Formula; Space group; Case; Method; Remark; Result; experimental value
LiAgGa2Te4; I-4, tetragonal; -; PBEsol; -; volume 30 A^3/atom; -
TaPd2Ni; P4/mmm, tetragonal; -2.4% biaxial strain in the (001) plane; EAM (force field); doubtful: it relaxed to a cell whose proportions differ from the given one's by over 8%; "strain energy 18.05 meV atom⁻¹; average in-plane stress (tensile positive) -8.684 GPa"; -
alpha-Mg2C3; -; -1.2% biaxial strain in the (001) plane; PBEsol; -; "lowest ω_opt(Γ) (< 0 if imaginary) 98.03 1/cm; direction-averaged optical dielectric constant 5.604; polarization-averaged long-wavelength refractive index 2.367"; -
CdY2ScN; P4/mmm, tetragonal; on the lattice of MgY2ScN; vdW-DF2; -; average DOS within approximately ±0.2 eV of the Fermi level 0.760 states/eV per atom; -
CsLiI2; P4/nmm, tetragonal; -3% uniaxial strain along [001]; GW (G₀W₀@r2SCAN); -; calculated minimum direct band gap 6.247 eV; -
Mg2Pt4Zn2B; I4/mmm; -; PET-OMAD-S (machine-learned potential); -; compression modulus 149 GPa; -
BaCo2SbAs; I4mm; -; HSE06; "doubtful: the cells may be in different spin or electronic states, so their differences needn't come from the stated change; without LO-TO splitting"; ω_max(Γ) 297 1/cm; -
AgAu; Pmma; -; optB88-vdW; -; "average DOS within approximately ±0.4 eV of the Fermi level 0.279 states/eV per atom; mixing enthalpy (reference states: Au and Ag, both in space group P63/mmc) -63.55 meV atom⁻¹"; -
CsRbSrSe2O8; R3m, rhombohedral; -; PBEsol; -; highest Γ-point phonon frequency of the simulation cell 884.6 1/cm; -
VGaFe2; P4/mmm, tetragonal; -; SevenNet-l3i5 (machine-learned potential); -; "single-crystal elastic constant C44 75.90 GPa; Poisson's ratio νH in the Hill approximation 0.392; longitudinal wave velocity of the polycrystalline aggregate 5.573 km/s; S-wave velocity of the polycrystalline material 2.351 km/s; Debye temperature derived from elastic moduli 346.1 K"; -
Pb2GeSiO8; C2/m, monoclinic; -; MACE-MPA-0 (machine-learned potential); -; volume 12 A^3/atom; -
Ba2SeTe; R-3m, rhombohedral; -; PET-OMAD-S (machine-learned potential); -; "Voigt–Reuss–Hill shear modulus 19.54 GPa; VRH Young's modulus 49.13 GPa; single-crystal elastic constant C11 57.10 GPa; single-crystal elastic constant C12 18.91 GPa; single-crystal elastic constant C13 24.83 GPa; single-crystal elastic constant C33 52.15 GPa"; -
Ta2ZrAsP2; Amm2, orthorhombic; -; r2SCAN; -; volume 17 A^3/atom; -
NbRu5Si4; P4/mmm, tetragonal; -; PBEsol+SOC; doubtful; average DOS within approximately ±0.2 eV of the Fermi level 0.357 states/eV per atom; -
zinc-blende GaAs; F-43m, cubic; +2% biaxial strain in the (110) plane, other dimensions held; r2SCAN; -; "strain energy 9.482 meV atom⁻¹; average in-plane stress (tensile positive) 3.321 GPa"; -
B5N4P; I-4, tetragonal; +1.6% uniaxial strain along [001]; GFN1-xTB (tight binding); -; volume 7 A^3/atom; -
NbCdI4; C2/m, monoclinic; -; HISS; -; calculated band-gap energy 0.0 eV; -
Ru6ZnSi; P4/mmm; -; HSE06; -; "average DOS within approximately ±0.2 eV of the Fermi level 0.706 states/eV per atom; Voigt–Reuss–Hill shear modulus 107.2 GPa; VRH Young's modulus 286.5 GPa; single-crystal elastic constant C11 409.5 GPa; single-crystal elastic constant C12 259.0 GPa; single-crystal elastic constant C13 219.5 GPa"; -
Cd2SiS4; I-42m, tetragonal; +3% uniaxial strain along [100]; PBEsol; -; "strain energy 1.996 meV atom⁻¹; uniaxial normal stress (compression negative) 0.916 GPa"; -
Mg4Si3GeN8; P1, triclinic; -1.2% uniaxial strain along [010]; HSE06+BSE; -; n(589 nm) with excitonic effects 2.202; -
ZrSnS4; P3m1, trigonal; 1 + 1 superlattice; DD-r2SCANH; -; calculated band-gap energy 2.0 eV; -
In2BNP2; Cm; -2.25% uniaxial strain along [001]; HSE06; -; lowest ω_opt(Γ) (< 0 if imaginary) 83.64 1/cm; -
CuV2O6; P-1, triclinic; -; PBEsol+U; -; maximum spin magnetic moment on a single atom 0.731 Bohr magnetons; ordered moment 0.7 μB (triclinic, for Cu, 0 K, powder neutron diffraction with NMR extrapolation)
Pb5Se4Te; R-3m; at 4 GPa; r2SCAN; -; "lattice constant a 4.319 angstrom; cell parameter along the c axis 52.81 angstrom; ρ_calc 8.640 g/cm^3; mean NN distance 3.038 angstrom; minimum first-shell distance around Pb 3.021 angstrom; longest center-to-vertex distance in the Pb coordination polyhedron 3.161 angstrom"; -